LiNbO3-type MgSiO3, neutral Si_Mg, 40-atom simulation cell, with respect to the elemental phases
functional: r²SCAN+D3(BJ)-ATM
formation enthalpy: 6.66 eV

rock-salt InAs (Fm-3m), (001) surface, 8.6 Å film
functional: PBE+D3(BJ)
remark: doubtful: it includes the strain energy of another functional's geometry
surface energy σ: 0.62 J/m^2
lab value: InAs (F-43m): surface energy 0.43 J/m² (single crystal, (110) face, indentation)

neighborite (NaMgF3), (100) surface, 11.0 Å thick film
functional: GGA-PBE
remark: doubtful: it includes the strain energy of another functional's geometry
surface energy σ: 0.74 J/m^2

CdI2-type GeI2 (P-3m1)
functional: rev-vdW-DF2
mean atomic volume: 35.9 A^3/atom
lab value: GeI2 (P-6m2): volume 32.94 Å³/atom (diffraction)

NiAs-type CrTe (P63/mmc), Br_Te, with 16.7% bromine
functional: LDA (VWN)
mean density of states in a window of roughly ±0.4 eV centred on E_F: 0.588 states/eV per atom
spin polarisation of the electronic states near the Fermi level: 52.33 %
M_tot per cell: 24.46 μ_B
maximum atom-resolved spin moment: 3.780 μ_B

Ga3Al3AsP5 (P1), Pb_Al (site 1 of 3), 1-in-9 replacement
functional: GGA-PBE
length of lattice vector a: 5.589 Å
b-axis lattice constant: 6.848 Å
unit-cell edge length c: 7.908 Å
mean dopant–neighbour distance over the 4 closest atoms: 2.702 Å
lattice volume change on a per-atom basis: 2.553 %

(100)-oriented In2GaAs3 surface (Imm2), 8.4 Å thick film
functional: GGA-PBE
ionisation energy: 4.88 eV

BaSrRuO4 (I4mm), (100) surface, 5.8 Å film
functional: GGA-PBEsol
average nearest-neighbor distance ⟨d_NN⟩: 2.166 Å
slab thickness between the outermost nuclei: 4.235 Å
separation of the closest pair of atoms: 1.944 Å